First-principles data

tetragonal TiNb<sub>2</sub>WCo<sub>2</sub> in No. 107, under biaxial strain of +3% in the (001) plane by HSE06 -> average DOS within approximately ±0.4 eV of the Fermi level 0.737 states/eV per atom, energy relative to the unstrained structure 36.98 meV atom⁻¹, average in-plane stress (tensile positive) 12.90 GPa
monoclinic Pt<sub>7</sub>Al<sub>3</sub> in No. 12 by MACE-MPA-0 (machine-learned potential) (remark: without LO-TO splitting) -> top zone-centre optical mode 301 cm^-1
tetragonal Ba<sub>2</sub>LuRuO<sub>6</sub> in No. 123 by SevenNet-l3i5 (machine-learned potential) -> volume per atom 15 Å³/atom [measured: Ba2LuRuO6 (Fm-3m): volume = 14.15 Å³/atom (diffraction)]
InZr4TiN4 in Cm by BEEF-vdW -> average DOS within approximately ±0.2 eV of the Fermi level 0.433 states/eV per atom
Au9In4 in P-43m, +1.5% biaxial strain in the (001) plane by BEEF-vdW -> volume per atom 21 Å³/atom [measured: unstrained Au9In4 (P-43m): volume = 18.34 Å³/atom (diffraction)]
orthorhombic La<sub>2</sub>Au<sub>4</sub>Zn<sub>2</sub>AlGa in No. 21, +5.4% [100]/[010] shear strain by GAM -> calculated E<sub>gap</sub> 0.0 eV
rock salt tin selenide, under biaxial strain of +0.75% in the (111) plane by r²SCAN -> volume per atom 27 Å³/atom [measured: unstrained SnSe (Fm-3m): volume = 27.27 Å³/atom (diffraction)]
orthorhombic PbClI in No. 62 by optB88-vdW (remark: doubtful) -> direction-averaged hole mass m<sub>h</sub> (harmonic mean) 1.581 m₀